Calculated properties

compound & space group & system & theory & remark & result & experiment \\
\hline
monoclinic RuO4 & C2/c & -0.75% biaxial strain in the (100) plane & DFT-r2SCAN & doubtful & directional harmonic mean hole mass ⟨1/mh*⟩⁻¹ 2.413 m_0 & - \\
21R-SiC & - & +4.5% shear strain between [0001] and [1-100] & DFT-PBEsol & - & theoretical Eg^dir 2.694 eV & unstrained SiC (cubic, F-43m): smallest direct gap = 6.0 eV (300 K) \\
GeS & - & sheet, +1.5% biaxial strain in its plane & DFT-PBE & doubtful: it relaxed to a cell whose proportions differ from the given one's by over 8% & CBM depth below vacuum 3.29 eV & - \\
rhombohedral YScB2O6 & R-3 & - & DFT-PBE & - & volume per atom 11.1 Å^3/atom & - \\
trigonal InGa3Al2P6 & P3m1 & - & DFT-PBEsol & - & directional harmonic mean hole mass ⟨1/mh*⟩⁻¹ 0.318 m_0 & - \\
theta-Al2O3 & C2/m & - & DFT-r2SCAN & - & theoretical Eg^dir 5.858 eV & Al2O3 (hR10, R-3c): band gap = 8.7 eV (ceramic, >99% purity) \\
orthorhombic HfV6In6 & Cmmm & - & DFT-PBE & - & a 5.419 Å; unit cell dimension b 9.317 Å; c-axis length 9.600 Å & - \\
Ni4AuCuSn2 & Amm2 & - & WC & - & average DOS within approximately ±0.2 eV of the Fermi level 0.586 states/eV per atom & - \\
L12 AuTi3 & - & - & DFT-PBEsol & - & volume per atom 16.2 Å^3/atom & volume = 17.83 Å³/atom (diffraction) \\
monoclinic TaNbSe5 & P2/m & - & DFT-r2SCAN & - & volume per atom 28.9 Å^3/atom & - \\
orthorhombic Pt4Ni2CuAgAl8 & Imm2 & +1% biaxial strain in the (001) plane & DFT-r2SCAN & - & average DOS within approximately ±0.4 eV of the Fermi level 0.275 states/eV per atom & - \\
Sn2SSe3 & P3m1 & on the lattice of W2SSe3 & r2SCAN+D3(BJ) & - & ⟨dNN⟩ 2.650 Å; average distance from the Sn site to its 6 nearest neighbors 2.669 Å & - \\
MoWCrN3 & P3m1 & - & MACE-MPA-0 (machine-learned potential) & without LO-TO splitting & ω_max(Γ) 556 cm^-1 & - \\
Hf2ZrTiO8 & P-42m & -1.5% biaxial strain in the (001) plane & DFT-PBE & doubtful & directional harmonic mean hole mass ⟨1/mh*⟩⁻¹ 2.529 m_0; strain energy 6.880 meV per atom & - \\
orthorhombic RuGe2 & Cmce & -1% biaxial strain in the (001) plane & DFT-PBEsol & - & theoretical band-gap energy 0.00 eV & - \\
rhombohedral Cs2Ni3HfF12 & R-3m & - & PBE+U & - & net magnetic moment μ 0.11 μB/atom & - \\
monoclinic MgTiO3 & C2/m & +1% biaxial strain in the (001) plane & DFT-PBE & - & a 12.72 Å; unit cell dimension b 3.084 Å; c-axis length 6.088 Å; mass per unit volume 3.468 g cm⁻³; ⟨dNN⟩ 1.907 Å; distance from magnesium to the closest atom in its first coordination shell 1.949 Å & unstrained MgTiO3 (geikielite, ilmenite type, R-3): density = 3.896 g/cm³ (299 K, X-ray diffraction) \\
rhombohedral CuAlTi2O6 & R3 & - & DFT-HSE06 & - & theoretical band-gap energy 2.24 eV & - \\
Mg3FeSi2O8 & Pmc21 & +2% biaxial strain in the (001) plane, other dimensions held & DFT-r2SCAN & - & ⟨dNN⟩ 1.768 Å; distance from magnesium to the closest atom in its first coordination shell 2.061 Å; maximum distance from Mg to its first-shell neighbors 2.249 Å & - \\
Ni3Zn3GaPb & Amm2 & - & PET-OMat-S (machine-learned potential) & - & shear modulus (VRH average) 26.48 GPa; E_Hill 72.28 GPa; Poisson's ratio νH in the Hill approximation 0.365; polycrystalline longitudinal elastic wave velocity vl 3.673 km s⁻¹; S-wave velocity of the polycrystalline material 1.695 km s⁻¹; Debye temperature (elastic) 232.5 K & - \\
trigonal AgAuCuSn & P3m1 & - & DFT-PBE & - & average DOS within approximately ±0.2 eV of the Fermi level 0.391 states/eV per atom; Fermi velocity averaged over the Fermi surface 9.063 10⁵ m/s & - \\
HfSnSeSTe2 & - & sheet & DFT-PBEsol & - & average DOS within approximately ±0.2 eV of the Fermi level 0.180 states/eV per atom & - \\
In2TeSe & R3m & - & PBE+D3 & - & second-order elastic constant C44 9.07 GPa & - \\
orthorhombic BaNi3Tl6 & Cmcm & - & DFT-PBE & - & volume per atom 24.2 Å^3/atom & - \\
monoclinic ordered Sn0.25Si0.75O2 & C2 & at 5 GPa & DFT-PBE & - & directional harmonic mean hole mass ⟨1/mh*⟩⁻¹ 2.646 m_0 & - \\
orthorhombic GaInAsBi & Pmm2 & on the lattice of GaInAsSb & DFT-PBEsol & - & ⟨dNN⟩ 2.570 Å; average distance from the Bi site to its 4 nearest neighbors 2.735 Å & - \\
orthorhombic Mg4H7F & Amm2 & -1.5% uniaxial strain along [010] & DFT-PBEsol & - & maximum distance from H to its first-shell neighbors 1.967 Å; mean ε_trans 0.154 % & - \\
cubic Sr2NiWO6 & Fm-3m & - & DFT-PBEsol & - & volume per atom 12.1 Å^3/atom & Sr2NiWO6 (I4/m): volume = 12.22 Å³/atom (diffraction) \\
monoclinic Au3CuSn4 & C2/m & -1% biaxial strain in the (001) plane & DFT-r2SCAN & - & a 13.02 Å; unit cell dimension b 4.294 Å; c-axis length 7.483 Å; mass per unit volume 10.79 g cm⁻³; ⟨dNN⟩ 2.717 Å; distance from gold to the closest atom in its first coordination shell 2.603 Å & - \\
tetragonal Ta2CN & P4/nmm & +3% biaxial strain in the (100) plane & SCAN & - & average DOS within approximately ±0.2 eV of the Fermi level 0.390 states/eV per atom & - \\
orthorhombic WMo2 & Fmmm & - & PET-OMat-S (machine-learned potential) & - & formation energy 0.00 eV/atom & - \\
monoclinic Ga4PAsSb2 & Pm & +1.2% uniaxial strain along [100] & DFT-r2SCAN & - & strain energy 0.822 meV per atom; σ (uniaxial, tension positive) 0.936 GPa & - \\